Computed values

OFR2 predicts that InGaFe (Pmmm, no. 47) (collinear AFM, moments changing sign from one (010) plane to the next) (remark: doubtful: it includes the strain energy of another functional's geometry) has an energy relative to the ferromagnetic start of -30.50 meV per Fe atom.
r2SCAN predicts that Ni3CoGeSi3 (R3, no. 146) ((0001) biaxial strain, ε = -3%) has a lattice constant a of 6.148 Å, a lattice constant c of 8.026 Å, a density of 7.431 g/cm³, a mean distance to the nearest neighbour of 2.319 Å, a shortest distance from Ni to its first shell of neighbours of 2.301 Å and a longest distance from Ni to its first shell of neighbours of 2.849 Å.
HSE06 predicts that Sn6Pd (P4/mmm, no. 123) (remark: without LO-TO splitting) has a top optical phonon of 137 cm-1.
PBEsol predicts that RuMnCaSi2 (I-4m2, no. 119) (UUD spin structure) has a density of states within about 0.4 eV of the Fermi level of 0.655 states/eV per atom, a spin polarisation near the Fermi level of -3.90 %, a largest spin moment on one atom of 2.203 μB and an energy relative to the parallel start of 128.8 meV per Mn atom.
vdW-DF-C09 gives cubic BaZrO3 (Pm-3m) (-1% biaxial strain in the (110) plane) a mean electron mass of 0.47 m_e.
WC predicts that Sn2Rh3Ba (P6/mmm, no. 191) has a density of states within about 0.2 eV of the Fermi level of 0.370 states/eV per atom.
M08-SO gives CaSiBr6 (R-3, no. 148) a theoretical band gap of 5.58 eV.
MACE-MPA-0 (machine-learned potential) gives GaNi2Mg (P42/mmc, no. 131) a shear modulus (Hill average) of 41.48 GPa, a Young's modulus (Hill average) of 111.1 GPa, a highest zone-centre vibration of the computed cell of 323.3 cm⁻¹, an energy relative to the Fm-3m order of 20.11 meV/atom and a Poisson's ratio (Hill average) of 0.339.
PBEsol gives TaCs2Br6 (P-3m1, no. 164) an energy of formation of -1.46 eV/atom.
mBJ predicts that Mg2BeSeTe2 (Imm2, no. 44) has a mean electron mass of 0.46 m_e.
AM05 gives Cu3AgRh2 (P4/mmm, no. 123) a net moment of 0.16 μB/atom.
In the lab, Co2Si (Co2Si type, orthorhombic, Pnma) shows a formation enthalpy of -27.6 kcal/mol. SevenNet-0 (machine-learned potential) gives Co2Si (dicobalt silicide) (P63/mmc, no. 194) an energy of formation of -0.42 eV/atom.
Experimentally, unstrained Al2Se3 (defect wurtzite, P63mc) has a density of 3.91 g/cm³. r2SCAN predicts that Al2Se3 (Pna21) (-1.6% uniaxial strain along [100]) has a lattice constant a of 6.459 Å, a lattice constant b of 11.09 Å, a lattice constant c of 12.17 Å, a density of 4.433 g/cm³, a mean distance to the nearest neighbour of 2.408 Å and a shortest distance from Se to its first shell of neighbours of 2.347 Å.
r2SCAN gives Pt2La3CaSi2 (Cm, no. 8) an energy of formation of -0.97 eV/atom.
As measured, NiLa2O4 (I4/mmm) has a volume of 13.61 Å³/atom (diffraction). GAM gives K2NiF4-type NiLa2O4 a volume of 14.0 Å³/atom.
HSE06 predicts that SrTiPb2O6 (F-43m) has a mean electron mass of 0.36 m_e.